First-principles data

1. KTeSeO₆ (Imma): PBE density 4.379 g/cm³, mean distance to the nearest neighbour 2.054 Å, lattice constant a 7.061 Å, lattice constant b 7.245 Å, lattice constant c 10.13 Å, mean distance from the K site to its 6 nearest neighbours 3.054 Å
2. rutile GeO₂: PBEsol density 6.157 g/cm³, mean distance to the nearest neighbour 1.883 Å, lattice constant a 4.424 Å, lattice constant c 2.883 Å, mean distance from the Ge site to its 6 nearest neighbours 1.894 Å [experiment: density 6.239 g/cm³ (α, tetragonal, 293 K), a = 4.396 Å (298 K, X-ray powder diffraction)]
3. GaSc₂InN₄ (P4/mmm): PBEsol density 6.094 g/cm³, mean distance to the nearest neighbour 2.233 Å, lattice constant a 4.466 Å, lattice constant c 4.516 Å, mean distance from the Ga site to its 6 nearest neighbours 2.241 Å
4. Sc₂Ge₂Se₅ (P-3m1): rev-vdW-DF2 density 4.954 g/cm³, mean distance to the nearest neighbour 2.718 Å, lattice constant a 3.913 Å, lattice constant c 15.93 Å, mean distance from the Se site to its first shell of neighbours 2.772 Å
5. VSn2NbSe8 (P2/m): PBE+D3(BJ) density 6.090 g/cm³, mean distance to the nearest neighbour 2.629 Å, lattice constant a 6.322 Å, lattice constant b 3.663 Å, lattice constant c 11.93 Å, β of the conventional cell 90.02 °
6. ecandrewsite (ZnTiO₃): PBE density 5.015 g/cm³, mean distance to the nearest neighbour 1.916 Å, lattice constant a 5.126 Å, lattice constant c 14.08 Å, mean distance from the Zn site to its 6 nearest neighbours 2.157 Å [experiment: density 5.12 g/cm³ (298 K), a = 5.079, c = 13.927 Å (ilmenite)]
7. Zn2Ta2O7 (Fd-3m): PBE density 7.361 g/cm³, mean distance to the nearest neighbour 2.040 Å, lattice constant a 10.29 Å, mean distance from the Zn site to its 2 nearest neighbours 2.229 Å
8. WSe₃ (Pm-3m): PBEsol density 5.979 g/cm³, mean distance to the nearest neighbour 2.444 Å, lattice constant a 4.889 Å, mean distance from the Se site to its 2 nearest neighbours 2.444 Å
9. SnGe₂C₃ (Cm): PBEsol density 6.292 g/cm³, mean distance to the nearest neighbour 2.002 Å, lattice constant a 5.787 Å, lattice constant b 10.03 Å, lattice constant c 5.788 Å, β of the conventional cell 109.4 °
10. rutile ZnF₂ (P4₂/mnm): PBEsol (remark: doubtful) density 4.908 g/cm³ [experiment: density 4.84 g/cm³ (tetragonal)]
11. InGa₂BP₄ (P3m1), P3m1 ordering, 10% unlike pairs: PBE density 4.078 g/cm³, mean distance to the nearest neighbour 2.272 Å, lattice constant a 3.789 Å, lattice constant c 25.48 Å
12. Sn4ZrGe5 (R3m): r2SCAN density 5.320 g/cm³, mean distance to the nearest neighbour 2.603 Å, lattice constant a 4.304 Å, lattice constant c 54.25 Å, mean distance from the Zr site to its 4 nearest neighbours 2.722 Å